| formula | space group | system | theory | remark | result | experiment |
|---|---|---|---|---|---|---|
| Co3Cu4 | R-3m | Ni substituting for Cu (next to 6 Co and 6 Cu), 25% Ni | WC | - | average DOS within approximately ±0.4 eV of the Fermi level 0.957 states/eV per atom; degree of spin polarisation around EF -63.15 %; net spin magnetization integrated over the cell 5.456 μ_B; max. atomic spin moment ms 1.631 μ_B | - |
| Y₂Ir₄RhB₄ | Fmmm | C(B) defect, 25% C | PBEsol | doubtful: the average over energy may be far from the value at the Fermi level itself, and can even change the other way | average DOS within approximately ±0.4 eV of the Fermi level 0.336 states/eV per atom | - |
| ordered Si₁.₅Ge₀.₅C | P2 | - | r2SCAN | doubtful: the average over energy may be far from the value at the Fermi level itself, and can even change the other way | average DOS within approximately ±0.4 eV of the Fermi level 0.073 states/eV per atom | - |
| Au₂SiSb₅Se₆ | P1 | middle pair | BEEF-vdW | - | average DOS within approximately ±0.4 eV of the Fermi level 0.323 states/eV per atom | - |
| NiGaSn₂O₆ | R3 | - | vdW-DF2 | - | average DOS within approximately ±0.4 eV of the Fermi level 0.251 states/eV per atom; degree of spin polarisation around EF -66.51 %; max. atomic spin moment ms 1.399 μ_B | - |
| Ta₂VW₃ | P4/mmm | neutral vanadium-on-Ta antisite, 24-atom cell | HSE06 | - | average DOS within approximately ±0.4 eV of the Fermi level 0.693 states/eV per atom | - |
| TaNb₇N₅ | Amm2 | V(Nb)⁰ defect (site 1 of 4), 26-atom cell | HSE06 | - | average DOS within approximately ±0.4 eV of the Fermi level 0.382 states/eV per atom | - |
| GdCoPb₂Si | Fmm2 | - | PBEsol | - | average DOS within approximately ±0.4 eV of the Fermi level 1.259 states/eV per atom; degree of spin polarisation around EF -68.40 %; modulus of rigidity (Hill average) 31.80 GPa; aggregate Young's modulus Y (VRH) 84.30 GPa; max. atomic spin moment ms 6.929 μ_B; enthalpy of mixing ΔH_mix from the I4mm end members GdCoSi₃ and GdCoPb₃ 124.2 meV atom⁻¹ | - |
| Mg3Pt4Zn | C2/m | - | rev-vdW-DF2 | - | average DOS within approximately ±0.4 eV of the Fermi level 0.244 states/eV per atom | - |
| Hf₈C₂N₃ | C2/m | V(N)⁰ defect (site 1 of 2), 26-atom cell | optPBE-vdW | - | average DOS within approximately ±0.4 eV of the Fermi level 0.517 states/eV per atom | - |
| Y₇Pd₂Se₂ | Imm2 | V(Pd)⁰ defect, 33-atom cell | PBEsol | - | average DOS within approximately ±0.4 eV of the Fermi level 0.983 states/eV per atom | - |
| Ru₅CuAl₆ | Immm | - | HSE12s | - | average DOS within approximately ±0.4 eV of the Fermi level 0.286 states/eV per atom | - |
| Ta4Nb3W3 | Amm2 | - | PBEsol | - | average DOS within approximately ±0.4 eV of the Fermi level 0.979 states/eV per atom; modulus of rigidity (Hill average) 69.55 GPa; aggregate Young's modulus Y (VRH) 189.4 GPa; maximum phonon frequency at Γ (simulation cell) 229.8 cm⁻¹; Poisson's ratio (Voigt–Reuss–Hill average) 0.361; polycrystalline longitudinal sound velocity 4.582 km/s | - |
| Zr₃AlC₂ MAX phase | P6₃/mmc | Sc(Zr) defect (3-fold site), 4.17% Sc | PBEsol | - | average DOS within approximately ±0.4 eV of the Fermi level 0.338 states/eV per atom | - |
| Hf6Zr2N | Fm-3m | neutral Zr vacancy, 36-atom cell | HSE06 | - | average DOS within approximately ±0.4 eV of the Fermi level 0.758 states/eV per atom | - |
| MgYIr4 | F-43m | Pt substituting for Ir, 25% Pt | LAK | - | average DOS within approximately ±0.4 eV of the Fermi level 0.728 states/eV per atom | - |
| Ru₄Au₅ | I4/mmm | - | r2SCAN | - | average DOS within approximately ±0.4 eV of the Fermi level 1.011 states/eV per atom | - |
| Co2FeSi | Fm-3m | Ni substituting for Si, 1 in 8 | AM05 | - | average DOS within approximately ±0.4 eV of the Fermi level 1.000 states/eV per atom; degree of spin polarisation around EF -58.76 %; net spin magnetization integrated over the cell 42.5 μ_B; max. atomic spin moment ms 2.735 μ_B | - |
| CaNiGa₄ | Pmma | V(Ga)⁰ defect (next to 2 Ni), 24-atom cell | PBEsol | - | average DOS within approximately ±0.4 eV of the Fermi level 0.297 states/eV per atom | - |
| V2CrS6 | P-1 | - | rVV10 | - | average DOS within approximately ±0.4 eV of the Fermi level 0.550 states/eV per atom; degree of spin polarisation around EF -17.37 %; max. atomic spin moment ms 1.996 μ_B | - |
| Ta₃B₄ | Immm | Mo(Ta) defect (12-fold site), 1 in 15 | HSE06 | - | average DOS within approximately ±0.4 eV of the Fermi level 0.239 states/eV per atom | - |
| Ba₃In₂Sn₃ | P2₁/m | Bi(Sn) defect (9-fold site), 1 in 12 | PBEsol | - | average DOS within approximately ±0.4 eV of the Fermi level 0.482 states/eV per atom | - |
| Fe2B | I4/mcm | - | HSE06 | - | average DOS within approximately ±0.4 eV of the Fermi level 0.308 states/eV per atom; degree of spin polarisation around EF -23.33 %; max. atomic spin moment ms 2.951 μ_B | ordered moment = 1.9 μB (tetragonal CuAl2-type, for Fe) |
| Hf₂Pt₉Pd | P4/mmm | Cᵢ⁰ defect, 24-atom cell | PBEsol | doubtful | average DOS within approximately ±0.4 eV of the Fermi level 0.545 states/eV per atom | - |